## body-centered cubic Ta
WC results
cell volume per atom: 17.7 Å3/atom
experiment: volume = 18.06 Å³/atom (diffraction)

## TiRuSi (space group Pnma), (010) surface, 5.9 Å film
mTASK results
density of states within about 0.2 eV of the Fermi energy: 0.597 states/eV per atom

## AlAsBaO8P (space group #156)
HISS+SOC results
cell volume per atom: 14.0 Å3/atom

## AlAs3In4P2 (space group #44), neutral vacancy on the P sublattice (V_P) (next to 4 In), 30-atom cell
r2SCAN results
mean outward relaxation of the nearest neighbours around the defect: -0.267 Å
largest host-atom relaxation distance: 0.314 Å

## CoTaTe5 (space group #63)
MS-B86bl results
remark: doubtful: it includes the strain energy of another functional's geometry
E_f: -0.28 eV/atom

## NTiZr (010) (space group #12), 4.7 Å film
r2SCAN results
γ_surf: 2.27 J/m^2

## LaPdNiSb2 (space group P4/nmm), neutral Pd vacancy, 30-atom cell
r2SCAN results
density of states within about 0.4 eV of the Fermi energy: 0.436 states/eV per atom

## Ge3Pb (space group #115), neutral interstitial Pb (Pb_i), 32-atom cell, Ge-rich
LAK results
remark: doubtful: it includes the strain energy of another functional's geometry
ΔE_f: 3.09 eV

## Al3Cu2NiY3 (space group #157), neutral interstitial Cu (Cu_i), 27-atom cell, from the pure elements
PBEsol results
ΔE_f: 1.46 eV

## Hf6TeS (space group I222)
AM05 results
remark: doubtful: it includes the strain energy of another functional's geometry
mixing energy relative to Hf3Te and Hf3S in the I-4 structure: 23.85 meV/atom

## Cu3Ga2Mg (10-10) (space group #194), 7.2 Å film
HSE06 results
remark: doubtful
density of states within about 0.2 eV of the Fermi energy: 0.337 states/eV per atom

## AlGaIn2O6 (space group #148)
HSE06 results
harmonic average of the effective mass of holes over crystal directions: 1.329 m0

## delafossite CoO2Pd (11-20), 5.6 Å film
PBEsol results
E_vac − E_F: 4.72 eV
experiment: CoO2Pd (R-3m): work function = 7.8 eV (single crystal, (0001) face, scanning tunnelling microscopy)

## Be2HgZnTe4 (space group P3m1)
PET-MAD-S 1.6 (machine-learned potential) results
min. optical phonon freq. at Γ (imag. as negative): 26.54 cm⁻¹

## AlCsF4H4O2 (space group #15), neutral interstitial H (H_i), 24-atom cell, from the pure elements
r2SCAN+D3(BJ)-ATM results
ΔE_f: 2.48 eV

## H3NaO2 (space group #61), sheet, 1 layer
HISS results
electron effective mass: 0.79 m0

## VAl12 (space group Im-3), (001) surface, 7.5 Å film
r2SCAN+rVV10 results
net magnetization: 0.11 Bohr magnetons per atom

## Ba3Ga2Ge2 (space group #71)
HSE06 results
density of states within about 0.4 eV of the Fermi energy: 0.295 states/eV per atom

## RhAuP2O8 (space group C2/m)
MACE-MPA-0 (machine-learned potential) results
cell volume per atom: 13.4 Å3/atom

## MoSi8W3 (space group #65)
PET-OMat-S (machine-learned potential) results
E_f: -0.37 eV/atom

## Zr5TiZn4 (space group P4/mmm)
r2SCAN+SOC results
density of states within about 0.4 eV of the Fermi energy: 0.751 states/eV per atom

## O4VZn2 (100) (space group #12), 10.2 Å film
r2SCAN results
E_vac − E_VBM: 5.14 eV

## InTi2 (11-20) (space group #194), 7.0 Å film
r2SCAN results
E_vac − E_F: 4.44 eV

## Ga2In2STe5 (space group #8)
HSE06 results
cell volume per atom: 33.1 Å3/atom

## As2SSc3 (010) (space group #71), 5.3 Å film
PBEsol results
remark: doubtful
E_vac − E_F: 3.67 eV

## Ga2IrMn2Ni3 (space group #115), Li replacing Ni (Li_Ni) (site 2 of 3), 1 in 12
PBEsol+DMFT results
maximum long-time d-shell magnetic moment in the paramagnetic phase: 3.466 μB
largest instantaneous d-shell moment m_inst: 3.635 μB

## pyrite-type MgO2
r2SCAN+D3(BJ)-ATM results
cell volume per atom: 9.3 Å3/atom

## Nb3CN2 (space group P21), (110) surface, 8.8 Å film
r2SCAN+D3(BJ) results
γ_surf: 3.41 J/m^2

## AlLa9Sn2 (space group #123), neutral vacancy on the La sublattice (V_La) (site 2 of 4), 24-atom cell, from the pure elements
r2SCAN results
ΔE_f: 1.17 eV

## Cu3Zr (0001) (space group #194), 4.2 Å film
HISS results
remark: doubtful
density of states within about 0.2 eV of the Fermi energy: 0.648 states/eV per atom

## Al2Co2Ge (space group #164), neutral vacancy on the Ge sublattice (V_Ge), 30-atom cell
PBEsol results
mean outward relaxation of the nearest neighbours around the defect: -0.032 Å
largest host-atom relaxation distance: 0.037 Å

## tetragonal AgGaS2, Te replacing Ag (Te_Ag), 25% Te
HSE06 results
remark: doubtful
calculated widest gap in the density of states around E_F: 0.693 eV
experiment: undoped AgGaS2 (I-42d): band gap = 2.7 eV (77 K, photoluminescence excitation)